DFT results

Crystal; Symmetry; System; Theory; Result; expt.
ordered Mg0.5Zn0.5Pt(112) surface; I4/mmm, no. 139; -; DFT-r2SCAN; adsorption energy of whole H2O in r2SCAN -0.78 eV; -
Sc5Ir4Ga; Pmma, no. 51; -; DFT-r2SCAN; volume 16.9 Å³ per atom; -
Ca2ZnGa; P2_1/m, no. 11; -; DFT-r2SCAN; "density 3.45 g/cm³; energy above competing phases 15 meV/atom; cohesive energy 2.51 eV/atom; states at Fermi level 0.58 per eV per atom"; -
InGaN2; Pmc21; -; DFT-HSE06; computed band gap 1.63 eV; In0.5Ga0.5N (alloy, wurtzite, P63mc): band gap = 1.75 eV (film, 295 K, optical absorption)
NiAs-type TiSb; -; nonmagnetic calculation; DFT-r2SCAN; energy of formation -0.57 eV per atom; TiSb (P63/mmc): formation enthalpy = -127 kJ/mol (give or take 0.025, at 298 K, by direct synthesis calorimetry)
Ca4Sn3Te7; R-3m, no. 166; -; r2SCAN+rVV10; computed band gap 1.40 eV; -
Ba7CuFe8As16O44; P1, no. 1; -; r2SCAN+U; bulk modulus 63 GPa; -
KSr15MgAl7Nb8O48; R3m, no. 160; -; DFT-r2SCAN; "density 5.36 g/cm³; energy above competing phases 25 meV/atom; cohesive energy 6.22 eV/atom; states at Fermi level 0.31 per eV per atom"; -
Ta5Si3B; P6_3/mcm, no. 193; -; DFT-r2SCAN; "density 12.69 g/cm³; energy above competing phases 10 meV/atom; cohesive energy 7.34 eV/atom; states at Fermi level 0.39 per eV per atom"; -
Ca2HfTiO6; R3, no. 146; -; r2SCAN+U; energy of formation -3.55 eV per atom; -
YTa3W2MoS12(010) surface; P2_1/m, no. 11; -; r2SCAN+rVV10; surface energy 0.68 J/m²; -
SrAg3Au2; P4/nmm, no. 129; -; r2SCAN+rVV10; "density 9.87 g/cm³; cohesive energy 3.32 eV/atom; states at Fermi level 0.322 per eV per atom"; -